Simulation summary

Compound & Space group & Case & Functional & Remark & Result & expt. \\
\hline
KCaI₂Br & P1 & ε_biax = +3% in the (001) plane, all other strains zero & hybrid DFT (HSE06) & - & calculated min. direct gap 4.909 eV & - \\
Ba₂RhNbO₆ & Fm3̄m & - & DFT (PBEsol) & - & V/N 13.0 Å3/atom & - \\
Y2AsSe & Pmmn & - & DFT (r2SCAN) & - & D(E) averaged from about 0.2 eV below to about 0.2 eV above E_F 0.282 states/eV per atom; polycrystalline shear modulus in the Voigt-Reuss-Hill approximation 53.02 GPa; Hill Young's modulus E_H 130.7 GPa; Poisson's ratio from the Hill-averaged bulk and shear moduli 0.232; v_L (polycrystal) 5.184 km/s; aggregate shear-wave velocity V_S 3.061 km/s & - \\
CdZn3O4 & Pmm2 & - & r2SCAN+D3(BJ) & - & average electron effective mass 0.13 m_e & - \\
V₂O₅ & P1̄ & uniaxial strain ∥ [100]: +2% & HSE06+D3(BJ) & doubtful: the step to a band edge, which was taken from another method's bands, may not hold here & calculated electronic band gap 3.63 eV & V2O5 (phase not stated): optical gap = 2.2 eV (undoped) \\
Ta₅Ru & Cmmm & uniaxially strained by +4.5% along [100], zero transverse strain & HISS & - & D(E) averaged from about 0.2 eV below to about 0.2 eV above E_F 0.705 states/eV per atom; total energy per atom referenced to zero strain 34.70 meV/atom; uniaxial stress (tension positive) 13.65 GPa & - \\
Cd₂SiGePSbAs₂ & P1 & - & DFT-LDA & - & direction-averaged hole mass m_h (harmonic mean) 0.076 m_e; highest Γ-point phonon frequency of the simulation cell 440.3 cm-1 & - \\
P₂OS₂ & Cmc2₁ & - & rVV10 & - & calculated min. direct gap 1.190 eV & - \\
Mg4SnSSe4 & R3m & - & DFT (PBEsol) & - & min. optical phonon freq. at Γ (imag. as negative) 52.59 cm-1 & - \\
SrCa₂O₃ & Immm & - & DFT (r2SCAN) & - & V/N 15.8 Å3/atom & - \\
Ag2In2Se3Te & C2 & - & DFT (r2SCAN) & - & direction-averaged hole mass m_h (harmonic mean) 0.157 m_e & - \\
Ti₄GaSnN₂ & P6̄m2 & - & r2SCAN+SOC & - & D(E) averaged from about 0.2 eV below to about 0.2 eV above E_F 0.524 states/eV per atom & - \\
VCrNi₈ & P4/m & - & DFT-LDA & - & heat of formation -0.12 eV per atom & - \\
BSi2As & I-42d & +1.5% biaxial strain in the (001) plane, other dimensions held & SOGGA & without LO-TO splitting & highest-frequency Γ mode without LO–TO splitting 724 cm-1 & - \\
TiSn₃SSe₇ & P3m1 & - & r2SCAN+D3(BJ) & - & lattice parameter along the a axis 3.743 angstrom; unit cell dimension c 24.58 angstrom; mass per unit volume 5.507 g/cc; mean nearest-neighbour (NN) spacing 2.649 angstrom & - \\
D019 Fe₃Sn & P6₃/mmc & uniaxial strain ∥ [11̄00]: -1% & DFT (PBEsol) & - & min. optical phonon freq. at Γ (imag. as negative) 109.6 cm-1 & - \\
InSe & R3̄m & - & AFQMC & - & energy of cohesion 3.252 eV per atom & - \\
Be₂CdHgTe₄ & I4̄ & - & DD-r2SCANH & - & calculated electronic band gap 2.13 eV & - \\
Mg2CuGa3 & Pmm2 & - & DFT (PBEsol) & - & min. optical phonon freq. at Γ (imag. as negative) 49.69 cm-1 & - \\
Ba₂SrNa & Cmmm & at the lattice parameters of Ba₂SrCa & DFT (r2SCAN) & - & D(E) averaged from about 0.2 eV below to about 0.2 eV above E_F 1.250 states/eV per atom; Drude ħω_p (rms average over x, y and z) 2.634 eV; directionally averaged resistivity–mean free path product 28.31 10⁻¹⁶ Ω m² & - \\
ScVO₄ & P2/c & - & PET-OMAD-S (machine-learned potential) & - & V/N 10.0 Å3/atom & ScVO4 (I41/amd): volume = 11.79 Å³/atom (296 K, diffraction) \\
27R-SiC & - & uniaxial strain ∥ [0001]: +2% & DFT (r2SCAN) & - & min. optical phonon freq. at Γ (imag. as negative) 102.2 cm-1; average high-frequency dielectric constant 6.675; static refractive index n(0) averaged over directions 2.584; refractive index difference n_e − n_o 0.078 & unstrained SiC (phase not stated): refractive index = 2.63 (at 633 nm), size of the birefringence = 0.043 (visible); unstrained SiC (zincblende, F-43m): electronic permittivity = 6.48 \\
Co6CuRuAl4 & I4mm & - & PET-OMat-S (machine-learned potential) & - & bulk elastic modulus 163 GPa & - \\
SrSi4O9 & P-6c2 & - & DFT (r2SCAN) & - & average high-frequency dielectric constant 2.682; static refractive index n(0) averaged over directions 1.638; refractive index difference n_e − n_o -0.014 & - \\